Calculated properties

crystal	symmetry	functional	remark	result	lab value
intermetallic LiThTl	#194	DFT-PBE	-	mean atomic volume 25.1 Å³/atom	-
SnIBr	#62	r²SCAN+rVV10	-	mean atomic volume 34.2 Å³/atom	-
Cs2PtAs2	Cmme	DFT-r2SCAN	-	magnetic moment 0.00 μ_B/atom	-
barium calcium tin sulfide BaCaSnS4	#82	DFT-PBE	-	mean atomic volume 29.9 Å³/atom	-
Ni2Li2TeO6	#5	r²SCAN+U	-	mass per unit volume 5.20 g/cc	-
Li2CoS2	I212121	DFT-r2SCAN	-	largest atomic magnetic moment 2.30 Bohr magnetons; magnetization 0.00 T; energy advantage of parallel spin alignment over the best alternative arrangement -79.2 meV per magnetic atom	-
barium strontium titanium oxide BaSrTi2O6	#8	DFT-r2SCAN	-	magnetic moment 0.00 μ_B/atom	-
ScBaS2Cl	#62	r²SCAN+rVV10	-	mass per unit volume 3.86 g/cc; ΔE vs. competing phases 66 meV atom⁻¹; crystal binding energy relative to isolated atoms 5.27 eV per atom	-
half-Heusler SnNiHf	-	DFT-PBE	-	mean atomic volume 19.1 Å³/atom	volume 18.76 Å³/atom (diffraction)
Fe2Ca3O5Br2	#139	r²SCAN+rVV10	-	magnetic moment 0.00 μ_B/atom	-
sodium bismuth gallium oxide Na2Bi2Ga2O7	#147	DFT-r2SCAN	-	magnetic moment 0.00 μ_B/atom	-
lithium silver cobalt oxide LiAgCo2O4	#194	r²SCAN+U	-	magnetic moment 0.00 μ_B/atom	-
Ta2Hf3Ge3C	#12	DFT-r2SCAN	-	mean atomic volume 16.1 Å³/atom	-
lanthanum gallium silicide LaGa2Si2	#166	DFT-r2SCAN	-	ΔEf -0.39 eV per atom	-
TlAuC2N2	#166	DFT-r2SCAN	-	mass per unit volume 5.42 g/cc; ΔE vs. competing phases 286 meV atom⁻¹; crystal binding energy relative to isolated atoms 4.79 eV per atom	-
TbAuIn	P63mc	DFT-r2SCAN	4f moments left out	magnetic moment 0.00 μ_B/atom	-
Cs4Pb2Sn7	Imm2	DFT-r2SCAN	-	ΔEf -0.30 eV per atom	-
CsAsF4	#4	DFT-r2SCAN	-	mean atomic volume 20.1 Å³/atom	volume 21.10 Å³/atom (diffraction)
In2CuAsTe2	#119	DFT-HSE06	-	ΔEf -0.40 eV per atom	-
Sr3Sn2O7	Cmcm	DFT-HSE06	-	mean atomic volume 14.1 Å³/atom	volume 14.12 Å³/atom (diffraction)
hafnium manganese phosphide HfMnP	#62	DFT-r2SCAN	-	magnetic hardness parameter κ (self-consistent r2SCAN) 1.30; upper bound on (BH)_max from self-consistent r2SCAN 63 kJ/m³; μ_0M (r2SCAN) 0.56 T	-
Cs3N5O4	#44	DFT-HSE06	-	mean atomic volume 26.5 Å³/atom	-
Cs3Na2Os2O11	P1	DFT-r2SCAN	-	mean atomic volume 18.9 Å³/atom	-
lead tin molybdenum sulfide PbSnMo2S6	#1	r²SCAN+rVV10	-	K0 45 GPa	-